Calculations on Ge2Si5C5Sn2 [R3m, rhombohedral] with DFT-r2SCAN yield an atomic volume of 14.7 Å³/atom.
With DFT-HSE06, we obtain for CoAu3Sn4 [P-3m1, trigonal] an atomic volume of 20.9 Å³/atom.
With PET-MAD-S 1.6 (machine-learned potential), we obtain for BaAg2GeSe3S [Cm, monoclinic] (+0.75% equibiaxial strain in (010)) an atomic volume of 26.4 Å³/atom.
With DFT-r2SCAN, we obtain for MgSnP2O8 [C2/m] an atomic volume of 11.3 Å³/atom.
Calculations on ScBr2I [C2/m] with PET-MAD-S 1.6+D3(BJ) (machine-learned potential) yield an atomic volume of 33.1 Å³/atom.
Calculations on BaSrPbRuO6 [F-43m] with OFR2 (remark: not the ground state) yield an atomic volume of 14.5 Å³/atom.
Calculations on CoPtZrSi2 [F222, orthorhombic] with DFT-HSE06 yield an atomic volume of 14.4 Å³/atom.
Calculations on Nb2Mo3 [R-3m, rhombohedral] with DFT-r2SCAN yield an atomic volume of 16.5 Å³/atom.
Calculations on HfMnC [P-62m] with DFT-r2SCAN yield an atomic volume of 11.1 Å³/atom.
Calculations on UPt5Al2 [I4/mmm, tetragonal] with DFT (LDA) yield an atomic volume of 15.5 Å³/atom.
With OFR2, we obtain for LaPt3Ge [P4mm, tetragonal] an atomic volume of 19.0 Å³/atom.
Calculations on Rb3KBe2Pb2 [Pm] with DFT-r2SCAN yield an atomic volume of 36.9 Å³/atom.
Calculations on Ni2Pd2SbAs [P4mm, tetragonal] with DFT-PBEsol yield an atomic volume of 14.9 Å³/atom.
With HSE06+D3(BJ), we obtain for C10H4Br4N2 [Cc, monoclinic] (4 GPa) an atomic volume of 12.5 Å³/atom. When C10H4Br4N2 (Cc) at ambient pressure is measured, the volume is 15.21 Å³/atom (110 K, diffraction).
Calculations on Sc5Pt4In [P4/mmm, tetragonal] with MS-B86bl yield an atomic volume of 18.8 Å³/atom.
With MS-PBEl, we obtain for CdPt2Al [P4/mmm, tetragonal] an atomic volume of 15.6 Å³/atom.